{"compound": "O3TiV", "space_group": "#148", "method": "DFT (PBE)", "a-axis lattice constant [Å]": 5.057, "c [Å]": 14.07}
{"compound": "anatase-type SnO2", "space_group": "I41/amd", "observed": "SnO2 (P42/mnm): Poisson's ratio = 0.29 (298 K), longitudinal speed of sound = 7.05 km/s, Debye temperature = 570 K; SnO2 (cassiterite, P42/mnm): transverse speed of sound = 3.4 km/s (mean value for mineral)", "method": "rigid-ion Morse (force field)", "elastic modulus C44 [GPa]": 42.25, "VRH Poisson's ratio": 0.324, "longitudinal wave velocity of the polycrystalline aggregate [km/s]": 6.390, "isotropic aggregate VS [km/s]": 3.261, "elastic-constant Debye temperature TD [K]": 460.0}
{"compound": "HfSi2Ti (010)", "space_group": "#11", "system": "7.4-Å-thick slab", "method": "DFT (PBEsol)", "remark": "doubtful: it includes the strain energy of another functional's geometry", "γ_surf [J/m^2]": 2.09}
{"compound": "hexagonal lanthanum(III) oxide (0001)", "system": "18.6-Å-thick slab", "method": "revPBE", "remark": "doubtful: it includes the strain energy of another functional's geometry", "γ_surf [J/m^2]": 0.49}
{"compound": "ferroelectric LN", "space_group": "#161", "system": "point defect Ta_Nb, on 1 of 8 sublattice sites", "observed": "undoped LiNbO3 (R3c): optical gap = 3.79 eV", "method": "DFT (PBEsol)", "calculated largest gap near EF [eV]": 3.485, "calculated energy gap between occupied and unoccupied states [eV]": 3.485}
{"compound": "O4SbY", "space_group": "#13", "method": "MACE-MPA-0+D3(BJ) (machine-learned potential)", "elastic-constant Debye temperature TD [K]": 479.2}
{"compound": "As2CaPd2", "space_group": "#139", "method": "DFT (PBEsol)", "D(E) averaged from about 0.4 eV below to about 0.4 eV above EF [states/eV per atom]": 0.401}
{"compound": "Hf2O8TiV", "space_group": "#6", "method": "DFT (PBEsol)", "highest spin magnetic moment among all atomic sites [Bohr magnetons]": 0.686}
{"compound": "Li4Zn4As3P", "space_group": "P-43m", "method": "DFT (PBEsol)", "formation energy [eV per atom]": -0.51}
{"compound": "AlAs3Ga2", "system": "(11-20) slab, ≈8-Å-thick layer, film plane {110} in the underlying cubic frame, outermost As exchanged for N", "method": "DFT (PBEsol)", "E_vac − EF [eV]": 4.70}
{"compound": "Ni2PdSi4Ti", "space_group": "#6", "system": "point defect Al_Si (site 3 of 4), 25% Al-doped", "method": "LDA (VWN)", "D(E) averaged from about 0.4 eV below to about 0.4 eV above EF [states/eV per atom]": 0.607}
{"compound": "AuCuAl4", "space_group": "Cmme", "method": "DFT (PBE)", "remark": "doubtful", "D(E) averaged from about 0.4 eV below to about 0.4 eV above EF [states/eV per atom]": 0.343}
{"compound": "AlGa5SSe5", "system": "2D form", "method": "PET-MAD-S 1.6+D3(BJ) (machine-learned potential)", "remark": "doubtful: the cell and its end members may not have kept one structure", "mixing energy relative to isostructural Al6Se5S and Ga6Se5S sheets [meV atom⁻¹]": -8.135}
{"compound": "MoS2Se2Ta", "space_group": "#156", "system": "neutral point defect V_Se (next to 3 Mo), 24-site supercell", "method": "DFT-LDA", "remark": "doubtful: the average over energy may be far from the value at the Fermi level itself, and can even change the other way", "D(E) averaged from about 0.4 eV below to about 0.4 eV above EF [states/eV per atom]": 0.483}
{"compound": "LiPN2", "space_group": "I-42d", "system": "(110) surface, 9.7 Å film", "method": "PBE+D3(BJ)", "electron affinity χ [eV]": 3.18}
{"compound": "Pt2Mo-type VNi2", "space_group": "Immm", "system": "(001) surface, 15.0 Å film", "method": "DFT (PBEsol)", "D(E) averaged from about 0.2 eV below to about 0.2 eV above EF [states/eV per atom]": 1.090}
{"compound": "Si2Sn (110)", "space_group": "#141", "system": "5.2-Å-thick slab", "method": "r2SCAN meta-GGA", "remark": "doubtful: it includes the strain energy of another functional's geometry", "γ_surf [J/m^2]": 1.00}
{"compound": "CuO4Sr2 (001)", "space_group": "#139", "system": "12.2-Å-thick slab", "method": "r2SCAN meta-GGA", "remark": "doubtful", "E_vac − EF [eV]": 3.81}
{"compound": "rock-salt TiN", "space_group": "Fm-3m", "system": "Bi substituting for Ti, 1 in 16", "method": "DFT (PBE)", "D(E) averaged from about 0.4 eV below to about 0.4 eV above EF [states/eV per atom]": 0.382}
{"compound": "PtSSe", "space_group": "#11", "method": "PBE+D3(BJ)", "volume [Å³/atom]": 18.6}
{"compound": "MgTiO3", "space_group": "C2/m", "observed": "MgTiO3 (geikielite, R-3): band gap = 3.7 eV", "method": "DFT (PBE)", "calculated smallest valence-to-conduction band gap at the same k-point [eV]": 2.902}
{"compound": "AlAsTi2 (100)", "space_group": "#44", "system": "6.9-Å-thick slab", "method": "RPBE", "calculated electronic band gap [eV]": 0.00}
{"compound": "HgS2Zn (11-20)", "space_group": "#156", "system": "7.9-Å-thick slab", "method": "DFT (PBEsol)", "E_vac − E_VBM [eV]": 5.92}
{"compound": "orthorhombic cadmium orthostannate", "method": "r2SCAN meta-GGA", "calculated electronic band gap [eV]": 1.13}